Computed values

- InGaS$_{3}$ (C2/m, #12): HSE06@PBE calculated band-gap energy 1.08 eV; vs experiment: InGaS3 (P61): band gap 2.73 eV (imaging spectroscopic ellipsometry)
- Ge4STe3 (Pm), -1% uniaxial strain along [001]: optB88-vdW calculated band-gap energy 0.32 eV
- Au4PbSiP4 (Amm2): r2SCAN calculated band-gap energy 0.00 eV
- CuCd$_{4}$P$_{3}$ (P$\bar{6}$m2, #187), at 1 GPa: PBE calculated band-gap energy 0.00 eV
- MgCdHf2O6 (R3): r2SCAN calculated band-gap energy 4.09 eV
- HfTiGe$_{2}$Si$_{2}$ (C2, #5), +2.4% biaxial strain in the (001) plane, other dimensions held: PBEsol calculated band-gap energy 0.00 eV
- h-boron nitride, +3.6% uniaxial strain along [1-100], other dimensions held: HSE06@PBE calculated band-gap energy 4.61 eV; vs experiment: unstrained BN (hexagonal, P63/mmc): band gap 5.96 eV (indirect)
- AgCuHgI4 (P222), +0.8% biaxial strain in the (100) plane: PBE0 calculated band-gap energy 1.73 eV
- germanium monosulfide (GeS), ultrathin sheet, +1.5% biaxial strain in its plane: HSE06@PBE calculated band-gap energy 2.11 eV
- BC$_{2}$N (Pmm2, #25): HSE06@PBE calculated band-gap energy 2.83 eV; vs experiment: BC2N (phase not stated): band gap 2.0 eV
- SnPtSe$_{2}$S$_{2}$, ultrathin sheet, +4.5% biaxial strain in its plane: PBE calculated band-gap energy 1.00 eV
- Al3P2N (Cmc21): PBE calculated band-gap energy 1.91 eV